Calculated properties

At the r²SCAN level, Hf6GaSb2 [No. 189] shows an elongation ratio of the Wulff shape of 1.07, a flatness of the equilibrium crystal shape of 1, a Wulff area fraction of the main facet family of 48 %, an average surface energy of the equilibrium crystal shape of 1.79 J/m^2, a ΔEf (5 nm particle) of -0.283 eV per atom and a sphericity of the Wulff shape of 0.96.

According to r²SCAN, Zr2Nb3Re [No. 166] has a compression modulus of 170 GPa.

At the RPBE level, the (0001) surface of Sc2CSb [P63/mmc] (slab: large) shows an adsorption energy of atomic hydrogen at the GGA-RPBE level of -1.00 eV.

At the r²SCAN level, CaY2O [No. 166] shows a shear modulus G of 29 GPa and a Young modulus of 74 GPa.

According to r²SCAN+rVV10, NiAs-type NiTe has a compression modulus of 112 GPa. As measured, NiTe (P63/mmc) has a bulk modulus of 103 GPa.

According to r²SCAN, ScCoSi [No. 129] has a theoretical density of 4.85 g/cm³, an energy above the convex hull of competing phases of 40 meV atom⁻¹, a cohesive energy of 5.22 eV per atom and a DOS(EF) of 0.52 per eV per atom.

According to an optimally tuned hybrid with spin-orbit coupling, WO3 [No. 14] has a theoretical band gap of 3.4 eV. Measurements on WO3 (phase not stated) find a band gap of 2.8 eV (indirect, approximate).

At the r²SCAN+rVV10 level, La6Rh3Ir [P21/m] shows a theoretical density of 7.97 g/cm³, an energy above the convex hull of competing phases of 46 meV atom⁻¹, a cohesive energy of 5.69 eV per atom and a DOS(EF) of 0.59 per eV per atom.

According to LDA, Heusler ScNi2Al (compare: mixture) has a LDA equilibrium volume of 12.93 Å³/atom and a formation energy in the local density approximation of -0.670 eV per atom.

According to r²SCAN, Mg2Ni3Si Laves phase has a compression modulus of 140 GPa.

According to the study of doping limits (r²SCAN, against HSE06's band edges), MgB2O4 [No. 14] has a lowest Fermi level attainable by p-type doping, referenced to the VBM of 1.35 eV and an n-type doping limit below the CBM of 3.00 eV.

At the r²SCAN level, zinc blende GaP shows an E_form of -0.5 eV per atom. Measurements on it find a formation enthalpy of -102 kJ/mol (cubic).

According to G0W0 with spin-orbit coupling, Tl2HfSeS2 [No. 11] has a theoretical band gap of 1.3 eV.

According to r²SCAN+U, inverse trirutile Mn2TeO6 [No. 136] has an E_form of -1.7 eV per atom.

At the r²SCAN level, Nb3Be2B4 (112) [No. 12] shows a surface energy of 2.9 J/m^2.

At the r²SCAN level, the Ne interstitial (Ne_i) in NiZnSb [No. 216] shows a single-atom neon binding energy in the host of -2.76 eV, a ΔV_rel(Ne_i) of 12.3 Å3 and a change in total magnetic moment of the cell on adding one Ne atom of 0.00 Bohr magnetons.

At the HSE06 level, Bi2Mg4O9 [No. 165] shows a theoretical band gap of 2.9 eV.

At the r²SCAN level, K3AlTe3 [No. 14] shows a theoretical band gap of 2.6 eV.

At the HSE06+D3 level, Zn2P2S6 [C2/m] shows a net magnetization of 0.0 Bohr magnetons per atom.

According to r²SCAN, m-Li2ZrO3 has a net magnetization of 0.0 Bohr magnetons per atom.

According to r²SCAN, Cu2Al2SeS3 [No. 5] has an energy separation to the next conduction band at the CBM of 0.26 eV, a smallest energy separation to the next band among states near the valence band maximum of 0.11 eV, a hole effective mass in the lightest direction of 0.64 m_e, a largest principal effective mass of holes of 2.78 m_e, an abs(Ev↑ − Ev↓) of 0.00 eV and an energy separation to the next band at the valence band maximum of 0.16 eV.

According to r²SCANh, Cu2ZnGeSe4 [No. 82] (treated as non-magnetic) has an atomic volume of 22 Å³/atom. As measured, Cu2ZnGeSe4 (I-42m) has a volume of 21.73 Å³/atom (diffraction).

At the r²SCAN level, the (11-1) surface of AgBiCl4 [P2/c] shows a surface energy of 0.2 J/m^2.

According to r²SCAN, hexagonal antiperovskite Ba3SbN has an E_form of -1.1 eV per atom.